* cobalt metagermanate (C2/c, No. 15), in the ferromagnetic phase: DFT (r2SCAN) calculated band-gap energy 0.9 eV
* iron distannide (Fmmm, No. 69), under uniaxial strain of -2% in the [001] direction: DFT (PBE) electronic density of states near the Fermi level (within about 0.4 eV) 0.522 states/eV per atom, highest spin moment of any atom 1.834 μ_B, ΔE vs. the undeformed cell 4.207 meV per atom, uniaxial stress (tension positive) -3.628 GPa; vs experiment: unstrained FeSn2 (I4/mcm): ordered moment 1.7 μB (for Fe, 5 K, magnetic structure in MAGNDATA)
* Na3Li2VO4 (Pmn2_1, No. 31): PBE+U highest spin moment of any atom 1.840 μ_B
* Sc5Al3N8 (C2/m, No. 12): DFT (r2SCAN) (remark: doubtful) me* 0.35 mₑ
* Ag3Bi (Pmm2, No. 25): DFT-LDA cell volume per atom 19 Å³ per atom
* Cr2PdB (I-4): DFT (PBE) formation enthalpy 0.0 eV atom⁻¹
* In3NSb2 (Immm): r2SCAN+D4 cell volume per atom 23 Å³ per atom
* WZrS4 (I-4, No. 82): MACE-MPA-0 (machine-learned potential) formation enthalpy -0.7 eV atom⁻¹
* Hf2ZrVSe8 (P-3m1, No. 164), (0001) in-plane biaxial strain of -2%: PBE+D3(BJ) electronic density of states near the Fermi level (within about 0.4 eV) 0.330 states/eV per atom, spin polarisation near the Fermi level 43.79 %, highest spin moment of any atom 1.161 μ_B, ΔE vs. the undeformed cell 7.190 meV per atom, mean in-plane stress (negative in compression) -2.580 GPa
* InGa2AlSe6 (Cm): HSE06@PBE calculated band-gap energy 1.3 eV
* TaNbO5 (Cm, No. 8): DFT (r2SCAN) E − E(P2/m ordering) -0.223 meV per atom
* GeSi5 (P3m1, No. 156), under uniaxial strain of -2% in the [0001] direction: Tersoff (force field) cell volume per atom 20 Å³ per atom